Calculated properties

SrAg5 (space group P6/mmm) by MACE-MPA-0 (machine-learned potential) -> cell volume per atom 22.6 Å³/atom [experiment: volume 21.47 Å³/atom (diffraction)]
tetragonal Pb3HfTi2O9 (space group P4/mmm) by HSE06 hybrid DFT (remark: doubtful: the step to a band edge, which was taken from another method's bands, may not hold here) -> calculated minimum direct band gap 2.987 eV
tetragonal NaAgO (space group I4/mmm), initial structure: I-4m2 by LAK -> energy relative to the I4/mmm phase 0.00 meV/atom
monoclinic CdZn5O6 (space group Cm), [001] axis strained uniaxially by -0.8% by DFT (PBEsol) -> calculated Eg 0.40 eV
gallium(II) selenide, two-dimensional (2D) nanosheet, biaxial strain ε∥ = -2% by DFT (PBEsol) -> elastic strain energy 8.306 meV/atom, mean in-plane stress (σxx + σyy)/2 (negative in compression) -2.158 N/m
Ga3AlP4 (space group Cm) by r²SCAN+D3(BJ) -> cell volume per atom 20.3 Å³/atom
R8 germanium (space group R-3) by DFT-LDA -> density of electronic states g(E) within roughly 0.2 eV on either side of the Fermi level 0.150 states/eV per atom
trigonal gadolinium oxyselenide (space group P-3m1), uniaxial [0001] strain of +1.5%, laterally clamped by PBE+U -> magnetic moment per atom 2.80 μB/atom
orthorhombic BaBi2 (space group Cmcm) by LAK -> density of electronic states g(E) within roughly 0.2 eV on either side of the Fermi level 0.322 states/eV per atom
trigonal Ba2TiNbS6 (space group P-3m1) by DFT (PBEsol) -> cell volume per atom 22.4 Å³/atom
trigonal Sn2GeS3 (space group P-3m1) by DFT (PBE) -> formation energy from the elements -0.34 eV atom⁻¹
orthorhombic ordered Hf0.5Ti0.5Sn0.5Si0.5O4 (space group Pmmm) by MACE-MPA-0 (machine-learned potential) (remark: without LO-TO splitting) -> highest-frequency Γ mode without LO–TO splitting 855 cm⁻¹
1T-NbS2 (space group P-3m1) by PBE+D3(BJ) -> mass per unit volume 4.759 g/cm³, average nearest-neighbor distance ⟨dNN⟩ 2.469 angstrom, unit-cell parameter a 3.322 angstrom, c lattice constant 5.734 angstrom, average Nb-site bond length (6 nearest neighbors) 2.469 angstrom [experiment: NbS2 (P-3m1): a = 3.42, c = 5.938 Å (film, 293 K, synchrotron powder XRD); NbS2 (R3m): density 4.54 g/cm³]
cubic KNaGeF6 (space group F-43m), -1% (001) biaxial strain by DFT (PBE) -> cell volume per atom 15.6 Å³/atom
rhombohedral KRbCo2O3 (space group R-3m) by CHGNet 0.3.0 (machine-learned potential) (remark: not the ground state) -> lowest Γ-point phonon frequency excluding acoustic modes (imaginary reported as negative) -77.20 cm⁻¹
LaLuSc2O6 (space group P4/mmm) by r2SCAN meta-GGA (remark: doubtful) -> harmonic average of the effective mass of holes over crystal directions 0.709 m₀
GaAl2N3 (space group P3m1), -2% biaxial strain in the (0001) plane by DFT (PBE) -> cell volume per atom 10.7 Å³/atom
monoclinic Ni2Cu3 (space group C2/m) by EAM (force field) -> incompressibility 155 GPa
CuCoNi2Al4 (space group Pmmm), -1% uniaxial strain along [010] by DFT (PBEsol) -> calculated Eg 0.00 eV
Ti (space group Im-3m) by r2SCAN meta-GGA -> cell volume per atom 17.2 Å³/atom [experiment: volume 17.68 Å³/atom (298 K, diffraction)]
Na2MoO4 (space group Fd-3m), +1% uniaxial strain along [001], other dimensions held by r2SCAN meta-GGA -> average nearest-neighbor distance ⟨dNN⟩ 1.948 angstrom, shortest bond length from Na to its first coordination sphere 2.383 angstrom, maximum distance from Na to its first-shell neighbors 2.411 angstrom
tetragonal trisodium vanadate (space group I-42m), biaxially strained by +2.4% in the (001) plane, cell otherwise fixed by DFT (PBEsol) -> static dielectric constant 6.0
orthorhombic ordered Sn0.5Ge0.5 (space group Fmmm), [010], [100] shear strain component = +1.5% by PET-OMAD-S (machine-learned potential) (remark: without LO-TO splitting) -> highest-frequency Γ mode without LO–TO splitting 203 cm⁻¹
orthorhombic FeNiB (space group Ima2), at a pressure of 4 GPa by DFT (PBEsol) -> magnetic moment per atom 0.68 μB/atom